SnGeSe₃S (P1) was studied in PET-OMat-S (machine-learned potential), where its V/N equals 31.2 Å³ per atom.
MgCd3S2Te2 (R3m) was studied in GGA-PBEsol, where its V/N equals 28.9 Å³ per atom.
Within GGA-PBEsol, BaSiGe (I4₁md) is found to have a V/N of 26.1 Å³ per atom.
MgZnO₂ (Cmmm) was studied in rigid-ion Morse (force field), where its V/N equals 12.4 Å³ per atom.
W₃MoS₆Te₂ (Pm) was studied in PBE+D3(BJ), where its V/N equals 19.3 Å³ per atom.
MnP-type nickel monosilicide (Pnma) was studied in optB88-vdW, where its V/N equals 12.5 Å³ per atom. Experimentally, it has a volume of 12.09 Å³/atom (diffraction).
Y3Al2InN6 (P3m1) was studied in SevenNet-0 (machine-learned potential), where its V/N equals 15.5 Å³ per atom.
PdNi4 (C2/m) was studied in GGA-PBE, where its V/N equals 12.0 Å³ per atom.
Within PET-OMAD-S+D3(BJ) (machine-learned potential), In2Ga2P2SbAs (Cm) is found to have a V/N of 24.6 Å³ per atom.
SrBr2 (Pnma) was studied in PET-OMat-S (machine-learned potential), where its V/N equals 36.4 Å³ per atom. Experiment gives it a volume of 37.65 Å³/atom (diffraction).
Al₄PAs₂Sb (Cm) was studied in SevenNet-0 (machine-learned potential), where its V/N equals 24.1 Å³ per atom.
Within GGA-PBE, Mg₂PbO₄ (Fd-3m) is found to have a V/N of 12.3 Å³ per atom.
rutile vanadium dioxide was studied in MACE-MPA-0 (machine-learned potential) (remark: doubtful: it relaxed to a cell whose proportions differ from the given one's by over 8%), where its V/N equals 10.3 Å³ per atom. Experiment gives VO2 (P42/mnm) a volume of 9.77 Å³/atom (diffraction).
SnPt₂S₆ (P-31m) was studied in r²SCAN+D3(BJ), where its V/N equals 20.8 Å³ per atom.
Within rVV10, Al₂Ga₄As₃I₃ (Cm) is found to have a V/N of 29.3 Å³ per atom.
SnGe₄C (P3m1) was studied in PET-OMat-S (machine-learned potential), where its V/N equals 21.8 Å³ per atom.